First-principles data

According to PBEsol, cuprite (cuprous oxide) (under biaxial strain of +1.5% in the (001) plane) has a density of 6.252 g/cm^3, a mean nearest-neighbour (NN) spacing of 1.835 angstrom, a shortest O–neighbor distance in the first coordination shell of 1.835 angstrom, a maximum first-shell bond length around oxygen of 1.835 angstrom and an ε⊥ (normal to the (001) plane) of -2.673 %. Experimentally, unstrained Cu2O (Pn-3m) has a density of 6 g/cm³ (293 to 298 K).
According to PBEsol, ordered ZnSe0.75S0.25 in P-43m, No. 215 has a density of 5.102 g/cm^3, a mean nearest-neighbour (NN) spacing of 2.379 angstrom, a lattice parameter a of 5.568 angstrom, an average distance d_avg from Se to the 4 nearest atoms of 2.434 angstrom and an average distance d_avg from S to the 4 nearest atoms of 2.346 angstrom.
According to r2SCAN, cubic rubidium hexabromotellurate has a density of 4.031 g/cm^3, a mean nearest-neighbour (NN) spacing of 2.964 angstrom, a lattice parameter a of 10.86 angstrom and a mean bond length between the Te site and its 6 nearest neighbours of 2.714 angstrom. Measurements on it find a = 10.713 Å (X-ray diffraction).
According to PBEsol, face-centered cubic barium has a density of 3.918 g/cm^3, a mean nearest-neighbour (NN) spacing of 4.350 angstrom, a lattice parameter a of 6.152 angstrom and a mean bond length between the Ba site and its 12 nearest neighbours of 4.350 angstrom. Measurements on Ba (bcc, Im-3m) find a density of 3.6 g/cm³ (293 K).
At the r2SCAN level, Al2Ti in Immm shows a density of 3.501 g/cm^3, a mean nearest-neighbour (NN) spacing of 2.758 angstrom, a lattice parameter a of 2.807 angstrom, a b lattice parameter of 3.716 angstrom, a unit-cell parameter c of 9.263 angstrom and a mean bond length between the Ti site and its 12 nearest neighbours of 2.856 angstrom. Measurements on Al2Ti (I41/amd) find a density of 3.512 g/cm³ (X-ray density).
According to PBEsol, hcp cadmium in P63/mmc, No. 194 has a density of 8.986 g/cm^3, a mean nearest-neighbour (NN) spacing of 2.997 angstrom, a lattice parameter a of 2.997 angstrom, a unit-cell parameter c of 5.343 angstrom and a mean bond length between the Cd site and its 12 nearest neighbours of 3.090 angstrom. In the lab, it shows a density of 8.65 g/cm³ (hexagonal, 298 K) and a = 2.979, c = 5.618 Å (HCP).
According to PBEsol, Cu in Fm-3m (+1.6% biaxial strain in the (001) plane) has a density of 9.266 g/cm^3, a mean nearest-neighbour (NN) spacing of 2.509 angstrom, a shortest Cu–neighbor distance in the first coordination shell of 2.509 angstrom, a maximum first-shell bond length around copper of 2.560 angstrom and an ε⊥ (normal to the (001) plane) of -2.424 %. In experiments on unstrained Cu (cubic, Fm-3m), the density is 8.96 g/cm³ (298 K).
At the PBEsol level, layered hexagonal scandium nitride shows a density of 3.709 g/cm^3, a mean nearest-neighbour (NN) spacing of 2.134 angstrom, a lattice parameter a of 3.697 angstrom, a unit-cell parameter c of 4.461 angstrom and a mean bond length between the Sc site and its 4 nearest neighbours of 2.158 angstrom. In the lab, ScN (cubic, Fm-3m) shows a density of 4.21 g/cm³ (theoretical (fully dense) density).
At the PBEsol level, CsCl-type HfRu shows a density of 14.05 g/cm^3, a mean nearest-neighbour (NN) spacing of 2.779 angstrom, a lattice parameter a of 3.209 angstrom and a mean bond length between the Hf site and its 8 nearest neighbours of 2.779 angstrom. In the lab, it shows a = 3.225 Å (diffraction).
According to PBEsol, SiTiW in P3m1, No. 156 has a density of 9.211 g/cm^3, a mean nearest-neighbour (NN) spacing of 2.565 angstrom, a lattice parameter a of 3.059 angstrom, a unit-cell parameter c of 5.779 angstrom and a mean bond length between the Si site and its 6 nearest neighbours of 2.584 angstrom.
According to PBEsol, CsNaCl2 in P4/mmm has a density of 2.749 g/cm^3, a mean nearest-neighbour (NN) spacing of 3.244 angstrom, an average distance d_avg from Na to the 6 nearest atoms of 3.247 angstrom and an average distance d_avg from Cs to the 6 nearest atoms of 3.247 angstrom.
At the PBEsol level, zircon lutetium orthovanadate shows a density of 6.319 g/cm^3, a mean nearest-neighbour (NN) spacing of 1.798 angstrom, a lattice parameter a of 7.018 angstrom, a unit-cell parameter c of 6.187 angstrom and a mean bond length between the V site and its 4 nearest neighbours of 1.709 angstrom. When it is measured, the density is 6.266 g/cm³ (zircon-type, single crystal, 296 K, X-ray density, single-crystal X-ray diffraction) and a = 7.027, c = 6.231 Å (295 K, powder XRD).
At the PBEsol level, Hg2SSe in P3m1 shows a density of 7.803 g/cm^3, a mean nearest-neighbour (NN) spacing of 2.579 angstrom, a lattice parameter a of 4.252 angstrom, a unit-cell parameter c of 6.962 angstrom and a mean bond length between the Hg site and its 4 nearest neighbours of 2.607 angstrom.
At the r2SCAN level, AuLi3 in Fm-3m, No. 225 (ε_[001] = -1.5%, uniaxial) shows a density of 5.915 g/cm^3, a mean nearest-neighbour (NN) spacing of 2.708 angstrom, a shortest Li–neighbor distance in the first coordination shell of 2.708 angstrom, a maximum first-shell bond length around lithium of 2.708 angstrom and an average transverse strain of 0.688 %.
According to PBEsol, GeNbTa in P3m1, No. 156 has a density of 10.81 g/cm^3, a mean nearest-neighbour (NN) spacing of 2.622 angstrom, a lattice parameter a of 3.305 angstrom, a unit-cell parameter c of 5.629 angstrom and a mean bond length between the Ge site and its 6 nearest neighbours of 2.623 angstrom.
According to PBEsol, Mg6BiAs3 in Cm has a density of 4.228 g/cm^3, a mean nearest-neighbour (NN) spacing of 2.678 angstrom, a lattice parameter a of 15.54 angstrom, a b lattice parameter of 4.281 angstrom, a unit-cell parameter c of 7.746 angstrom and a ∠(a, c) of the conventional cell of 117.9 deg.
According to PBEsol, rock-salt cadmium sulfide in Fm-3m, No. 225 has a density of 6.125 g/cm^3, a mean nearest-neighbour (NN) spacing of 2.696 angstrom, a lattice parameter a of 5.391 angstrom and a shortest interatomic distance involving Cd of 2.696 angstrom. Measurements on CdS (Fm-3m) find a = 5.464 Å (powder). Measurements on CdS (wurtzite, zincblende) find a density of 4.82 g/cm³ (300 K).
According to PBEsol, ZrNbC2 in P4/mmm has a density of 7.323 g/cm^3, a mean nearest-neighbour (NN) spacing of 2.270 angstrom, an average distance d_avg from Zr to the 6 nearest atoms of 2.277 angstrom and an average distance d_avg from Nb to the 6 nearest atoms of 2.277 angstrom.
According to PBEsol, ordered Sc0.25In0.75N in P3m1, No. 156 has a density of 6.142 g/cm^3, a mean nearest-neighbour (NN) spacing of 2.126 angstrom, a lattice parameter a of 3.528 angstrom, a unit-cell parameter c of 11.17 angstrom and a mean bond length between the In site and its 4 nearest neighbours of 2.153 angstrom.
At the PBEsol level, InB3P4 in I-42m shows a density of 3.933 g/cm^3, a mean nearest-neighbour (NN) spacing of 2.047 angstrom, a lattice parameter a of 4.878 angstrom, a unit-cell parameter c of 9.621 angstrom and a mean bond length between the B site and its 4 nearest neighbours of 2.023 angstrom.
According to PBEsol, cubic zirconium carbide has a density of 6.737 g/cm^3, a mean nearest-neighbour (NN) spacing of 2.335 angstrom, a lattice parameter a of 4.669 angstrom and a mean bond length between the Zr site and its 6 nearest neighbours of 2.335 angstrom. As measured, it has a density of 6730 kg/m³ and a = 4.698 Å (face-centred cubic).
At the PBEsol level, half-Heusler BiCuMg shows a density of 7.748 g/cm^3, a mean nearest-neighbour (NN) spacing of 2.744 angstrom, a lattice parameter a of 6.337 angstrom and a mean bond length between the Bi site and its 4 nearest neighbours of 2.744 angstrom. Experimentally, BiCuMg (F-43m) has a = 6.26 Å.
At the PBEsol level, ordered Al0.75In0.25P in P-43m, No. 215 shows a density of 3.083 g/cm^3, a mean nearest-neighbour (NN) spacing of 2.393 angstrom, a lattice parameter a of 5.563 angstrom, an average distance d_avg from In to the 4 nearest atoms of 2.512 angstrom and an average distance d_avg from Al to the 4 nearest atoms of 2.376 angstrom.
At the PBEsol level, TaW2 in I4/mmm, No. 139 shows a density of 18.71 g/cm^3, a mean nearest-neighbour (NN) spacing of 2.743 angstrom, a lattice parameter a of 3.184 angstrom, a unit-cell parameter c of 9.603 angstrom and a mean bond length between the W site and its 8 nearest neighbours of 2.753 angstrom.
At the PBEsol level, Ni3S2Ti2 in R-3m, No. 166 shows a density of 6.119 g/cm^3, a mean nearest-neighbour (NN) spacing of 2.286 angstrom, a lattice parameter a of 5.020 angstrom, a unit-cell parameter c of 12.53 angstrom and a Ti-site bond distance averaged over the first neighbor shell of 2.528 angstrom.
According to PBEsol, antifluorite Rb2S in Fm-3m has a density of 2.979 g/cm^3, a mean nearest-neighbour (NN) spacing of 3.325 angstrom, a lattice parameter a of 7.678 angstrom and a mean bond length between the S site and its 8 nearest neighbours of 3.325 angstrom. When it is measured, the density is 2.91 g/cm³ (cubic, 298 K) and a = 7.65 Å (antifluorite).
At the PBEsol level, boron antimonide in F-43m, No. 216 shows a density of 6.142 g/cm^3, a mean nearest-neighbour (NN) spacing of 2.266 angstrom, a lattice parameter a of 5.234 angstrom and a mean bond length between the Sb site and its 4 nearest neighbours of 2.266 angstrom.
At the PBEsol level, InLi2Mg in Fm-3m, No. 225 shows a density of 3.490 g/cm^3, a mean nearest-neighbour (NN) spacing of 2.870 angstrom, a lattice parameter a of 6.628 angstrom and a mean bond length between the Li site and its 8 nearest neighbours of 2.870 angstrom.
At the PBEsol level, zinc-blende aluminum phosphide (under biaxial strain of -2% in the (001) plane) shows a density of 2.404 g/cm^3, a mean nearest-neighbour (NN) spacing of 2.352 angstrom, a shortest Al–neighbor distance in the first coordination shell of 2.352 angstrom, a maximum first-shell bond length around aluminum of 2.352 angstrom and an ε⊥ (normal to the (001) plane) of 2.011 %. In experiments on unstrained AlP (cubic, F-43m), the density is 2.4 g/cm³ (300 K).
According to r2SCAN, WZrTi2N2 in Amm2 has a density of 8.451 g/cm^3, a mean nearest-neighbour (NN) spacing of 2.071 angstrom, a lattice parameter a of 3.088 angstrom, a b lattice parameter of 6.943 angstrom, a unit-cell parameter c of 7.309 angstrom and a mean bond length between the W site and its 3 nearest neighbours of 2.103 angstrom.
According to r2SCAN, orthorhombic thallium iodide has a density of 6.849 g/cm^3, a mean nearest-neighbour (NN) spacing of 3.345 angstrom, a lattice parameter a of 4.668 angstrom, a b lattice parameter of 13.10 angstrom, a unit-cell parameter c of 5.256 angstrom and a mean bond length between the Tl site and its 7 nearest neighbours of 3.604 angstrom. In experiments on it, the density is 7.1 g/cm³ (yellow rhombic) and a = 4.582, b = 12.92, c = 5.251 Å (diffraction, on the paper's own axes).
At the PBEsol level, AlN2Ti in I-42d, No. 122 shows a density of 3.807 g/cm^3, a mean nearest-neighbour (NN) spacing of 1.921 angstrom, a lattice parameter a of 4.510 angstrom, a unit-cell parameter c of 8.824 angstrom and a mean bond length between the Ti site and its 4 nearest neighbours of 1.977 angstrom.